TiVO4 in No. 119, at the lattice parameters of TiNbO4 by r2SCAN -> computed E_g 0.00 eV
LiAg7O4 in No. 166 by PBEsol -> volume 16.6 Å3/atom
Cu6AlSn in No. 25, ε_[001] = +1.5%, uniaxial by PBEsol -> maximum first-shell bond length around tin 2.715 Å, mean ε_trans -0.471 %
K2NiF4-type potassium tetrafluorocobaltate(II) by PBEsol -> density of electronic states g(E) within roughly 0.2 eV on either side of the Fermi level 0.690 states/eV per atom, near-E_F spin polarization -99.96 %, largest atomic spin magnetic moment 2.615 μ_B
Cs2KInI6 in No. 225, +2.4% (001) biaxial strain, out-of-plane dimension fixed by PBEsol -> electron effective mass m* 0.33 m_0
InAl2 in No. 139 by PBE (remark: doubtful: it includes the strain energy of another functional's geometry) -> formation energy 0.13 eV/atom
ZnGePSb in No. 25 by PET-MAD-S 1.6 (machine-learned potential) (remark: without LO-TO splitting) -> maximum zone-center phonon frequency (no LO-TO splitting) 336 1/cm
TiPtSi2 in No. 11, (001) plane strained biaxially by +0.75% by PET-MAD-S 1.6 (machine-learned potential) (remark: doubtful: it relaxed to a cell whose proportions differ from the given one's by over 8%) -> volume 16.3 Å3/atom
gahnite (zinc aluminate), (001) plane strained biaxially by +3% by PBE -> electron effective mass m* 0.32 m_0
silicon(IV) oxide in No. 9, ε_[100] = -1.5%, uniaxial by PET-OMAD-S (machine-learned potential) -> volume 15.4 Å3/atom [experiment: unstrained SiO2 (Cc): volume = 14.74 Å³/atom (diffraction)]
SnMoS4 in No. 187, (0001) plane strained biaxially by +2% by LDA -> elastic strain energy 10.74 meV/atom, average in-plane stress (tensile positive) 4.608 GPa
tetragonal SrZrO3 in I4/mcm, -1.6% uniaxial strain along [001] by BLYP (remark: doubtful) -> reciprocal of the direction-averaged inverse hole effective mass 2.442 m_0
MoZrS4, sheet by PBE -> workfunction 5.62 eV
NiAuSn8 in No. 21, (100) plane strained biaxially by +2.4% by SevenNet-l3i5 (machine-learned potential) -> elastic strain energy 3.950 meV/atom, average in-plane stress (tensile positive) 1.036 GPa
Pb2SbTaO6 in No. 38 by r2SCAN (remark: doubtful: it includes the strain energy of another functional's geometry) -> formation energy -1.84 eV/atom
CdPbSe2 in No. 115 by PBE -> lowest zone-center optical phonon frequency (negative if imaginary) 27.23 1/cm